DFT results

Ag<sub>2</sub>PbGeTe<sub>4</sub> (Ama2), -0.8% biaxial strain in the (001) plane | AM05 | electron effective mass m*: 0.35 mₑ
rock-salt AgCl (Fm-3m), -1.6% uniaxial strain along [001] | PBE | static dielectric constant κ: 15.6 [measured: unstrained AgCl (cerargyrite, Fm-3m): static permittivity = 12.3]
Ba2TiVO6 (P4/mmm), +1% uniaxial strain along [001] | r2SCAN | mean transverse normal strain: -0.299 %
ordered In<sub>0.5</sub>Ga<sub>0.5</sub>N (Cm), +1.5% uniaxial strain along [001] | PET-OMat-S (machine-learned potential) | volume per atom: 13.9 Å^3/atom
InGa<sub>2</sub>N<sub>3</sub> (P6<sub>3</sub>mc), -0.5% biaxial strain in the (0001) plane | GFN1-xTB (tight binding) | volume per atom: 14.2 Å^3/atom
mercuric oxide (P6<sub>3</sub>mc) | PBEsol+D3(BJ) (remark: doubtful: it relaxed to a cell whose proportions differ from the given one's by over 8%) | volume per atom: 16.4 Å^3/atom [measured: HgO (Imm2): volume = 16.13 Å³/atom (diffraction)]
In<sub>4</sub>Ga<sub>3</sub>BN<sub>8</sub> (Pm) | LDA | computed band gap E<sub>g</sub>: 0.33 eV
Na<sub>2</sub>AlBC<sub>2</sub> (P-6m2), at 2 GPa | PBE | volume per atom: 12.4 Å^3/atom